Calculated properties

Nb₃GeO₆ (space group P6₃22) (+0.8% biaxial strain in the (0001) plane) was studied in r²SCAN, where its volume equals 13.4 Å³/atom.
BaSiAs₂O₈ (space group C2/m) was studied in GGA-PBEsol, where its volume equals 13.4 Å³/atom.
Within GGA-PBEsol, Al₄Se₄TeS (space group Pmm2) (+3% biaxial strain in the (100) plane) is found to have a volume of 28.8 Å³/atom.
ZnInAsSe (space group R3m) (+1.5% biaxial strain in the (0001) plane) was studied in r²SCAN, where its volume equals 26.4 Å³/atom.
GdC₂ (space group C2/c) was studied in HSE06, where its volume equals 14.6 Å³/atom.
Pb₄HgSeTe₄ (space group I4mm) was studied in PET-OMAD-S (machine-learned potential), where its volume equals 31.3 Å³/atom.
Ti₅In₁₁ (space group P4mm) was studied in GGA-PBEsol, where its volume equals 19.9 Å³/atom.
Rb₄ZrTiBi₄ (space group I222) was studied in PET-OMat-S (machine-learned potential), where its volume equals 45.4 Å³/atom.
Within SevenNet-0 (machine-learned potential), HfFe₂Ge (space group Fm-3m) is found to have a volume of 13.5 Å³/atom.
NaLa2Se3 (space group P-3m1) was studied in r²SCAN, where its volume equals 28.4 Å³/atom.
Within rVV10, Ge₂Sn₂Se₃Te (space group Amm2) is found to have a volume of 27.7 Å³/atom.
Within r²SCAN, MgZn₂O₃ (space group P-3m1) is found to have a volume of 9.6 Å³/atom.
Within rigid-ion Morse (force field), BaCa₃O₄ (space group Cmmm) (at 4.5 GPa) is found to have a volume of 14.6 Å³/atom.
MnNi₆Zn (space group P-6m2) was studied in GGA-PBEsol, where its volume equals 10.9 Å³/atom.
Within MACE-MPA-0 (machine-learned potential), CoNi₃Al₄ (space group Pmmm) is found to have a volume of 11.9 Å³/atom.
Within GGA-PBEsol, CaAuBi (space group P63/mmc) (at 8 GPa) (remark: doubtful: it relaxed to a cell whose proportions differ from the given one's by over 8%) is found to have a volume of 22.5 Å³/atom. Experimentally, CaAuBi (F-43m) at ambient pressure has a volume of 26.80 Å³/atom (diffraction).